Calculated properties

formula, symmetry, case, method, remark, result, measured
delafossite InCuO2, -, -1.5% axial strain along [1-100] at fixed cross-section, LDA, without LO-TO splitting, top zone-centre optical mode 687 cm^-1, "unstrained InCuO2 (3-layer polytype, R-3m): highest zone-centre phonon = 678 cm⁻¹ (powder, Raman)"
tetragonal PbSrTe2, "P4/mmm, #123", -, r2SCAN, -, C33 95.50 GPa; C44 12.88 GPa; ν_H 0.258; longitudinal wave speed c_L in a polycrystal 3.290 km s⁻¹; transverse elastic wave velocity in the polycrystal 1.878 km s⁻¹; θ_D from elastic constants 187.5 K, -